DFT results

compound, space group, case, theory, remark, result, expt.
C54 TiSi2, Fddd, -1% biaxial strain parallel to (001), PBEsol, -, lattice constant a 4.714 Å; lattice constant b 8.100 Å; lattice constant c 8.517 Å; density 4.250 g/cm³; mean distance to the nearest neighbour 2.519 Å; shortest distance from Si to its first shell of neighbours 2.513 Å, "TiSi2 (Fddd): a = 4.8, b = 8.27, c = 8.55 Å (quoted from Rosenkranz and Frommeyer, on the paper's own axes); unstrained TiSi2 (orthorhombic, Fddd): density 4.15 g/cm³ (theoretical density)"
rock-salt CaS, Fm-3m, -, PBEsol, -, bulk modulus 62 GPa, "bulk modulus 56.7 GPa (298 K, isothermal)"
BeZn2S2Se, P3m1, -, rSCAN, doubtful: it includes the strain energy of another functional's geometry, formation energy -0.96 eV per atom, -
NbZr2CN2, P3m1, -, PET-OMAD-S (machine-learned potential), -, bulk modulus 247 GPa, -
alpha-GeTe, R3m, -2% biaxial strain in the (0001) plane, MACE-MPA-0 (machine-learned potential), -, "energy relative to the unstrained cell 4.713 meV/atom; mean in-plane stress, positive in tension -1.291 GPa", -
rock-salt KF, -, -, PBEsol, -, lattice constant a 5.309 Å; density 2.578 g/cm³; mean distance to the nearest neighbour 2.655 Å; mean distance from F to its 6 nearest neighbours 2.655 Å, "a = 5.34 Å (298 K, x-ray diffraction), density 2.48 g/cm³ (NaCl type, 293 K)"
rock-salt TiC, -, "+2.25% shear, axes [110] and [001]", PBEsol, -, calculated band gap 0.00 eV, -
CaGaN, P4/nmm, -, PBEsol, -, "density of states within about 0.2 eV of the Fermi level 0.145 states/eV per atom; Drude plasma energy (mean over directions) 4.159 eV; Drude plasma energy (in the basal plane) 4.859 eV; Drude plasma energy (along c) 2.160 eV; resistivity times mean free path, ρλ (mean over directions) 24.74 10⁻¹⁶ Ω m²; resistivity times mean free path, ρλ (in the basal plane) 18.62 10⁻¹⁶ Ω m²", -
Hf3GeO8, Immm, -, PBEsol, -, bulk modulus 224 GPa, -
galena (PbS), Fm-3m, -, HSE06@PBE, -, calculated band gap 0.62 eV, band gap 0.41 eV (direct)
zinc-blende BeS, F-43m, -, AM05, -, shear modulus (Hill average) 65.98 GPa; Young's modulus (Hill average) 160.5 GPa; elastic constant C11 157.6 GPa; elastic constant C12 62.77 GPa; elastic constant C44 82.33 GPa, -
B1 RbI, -, -, PBEsol, -, shear modulus (Hill average) 5.30 GPa; Young's modulus (Hill average) 13.72 GPa; elastic constant C11 27.43 GPa; elastic constant C12 2.93 GPa; elastic constant C44 2.78 GPa; Poisson's ratio (Hill average) 0.294, "shear modulus 5 GPa, Young's modulus 13 GPa (polycrystal, 298 K), C11 25.73 GPa (300 K), C12 3.68 GPa (cubic, single crystal, 260 K), C44 2.8 GPa (rock-salt), Poisson's ratio 0.298 (rock salt, 300 K, Hill average of measured single-crystal constants, ultrasonic pulse)"